Calculated properties

With DFT-PBEsol, we obtain for orthorhombic SnSiGe2 (space group Fmm2) a density of states within about 0.2 eV of the Fermi level of 0.060 states/eV per atom. Calculations on NaYAsBr (space group R3m) (at 2 GPa) with DFT (LDA) yield a lowest optical phonon at the zone centre (negative if imaginary) of 87.58 cm⁻¹. Calculations on monoclinic Pb2SSe (space group P2/m) with DFT-PBEsol yield a lattice constant a of 7.349 Å, a lattice constant b of 4.244 Å, a lattice constant c of 10.40 Å, a density of 8.072 g/cm³, a mean distance to the nearest neighbour of 2.981 Å and a β of the conventional cell of 90.00 °. Calculations on M'-YTaO4 (space group P2/c) (started as Pc) with RPBE yield a calculated smallest direct gap of 4.537 eV. In the lab, YTaO4 (C2/c) shows an optical gap of 5.0 eV (single crystal, absorption edge from Tauc plots of polarized transmittance). With DFT (LDA), we obtain for hexagonal cobalt monophosphide (CoP) (space group P63/mmc) a density of states within about 0.2 eV of the Fermi level of 0.514 states/eV per atom, a mean Fermi velocity of 5.285 10⁵ m/s and an energy relative to the Pnma structure of 97.68 meV/atom. With DFT-PBE, we obtain for Ge5S2Se3 (space group Immm) (at 2 GPa) a calculated band gap of 0.00 eV. With PBE+D3(BJ), we obtain for tetragonal InGa2AlP4 (space group P-4m2) (uniaxially strained by +4.5% along [001], zero transverse strain) a calculated smallest direct gap of 1.181 eV. Calculations on hexagonal Co2OS (space group P-6m2) with DFT-r2SCAN (remark: without LO-TO splitting) yield a highest zone-center phonon of 415 cm⁻¹. Calculations on monoclinic HfZrNb2O8 (space group P2) with MACE-MPA-0 (machine-learned potential) yield a bulk modulus of 190 GPa. With rev-vdW-DF2, we obtain for 2H-WSSe a volume of 19.4 Å³ per atom. With DFT-PBEsol, we obtain for monoclinic PbGeSi2O8 (space group C2/m) a density of 6.662 g/cm³, a mean distance to the nearest neighbour of 1.834 Å, a lattice constant a of 8.805 Å, a lattice constant b of 5.864 Å, a lattice constant c of 4.482 Å and a β of the conventional cell of 91.85 °. With DFT-PBEsol, we obtain for anatase hafnium dioxide (-1% biaxial strain parallel to (001)) a calculated band gap of 4.52 eV. In the lab, unstrained HfO2 (phase not stated) shows a band gap of 5.65 eV (indirect).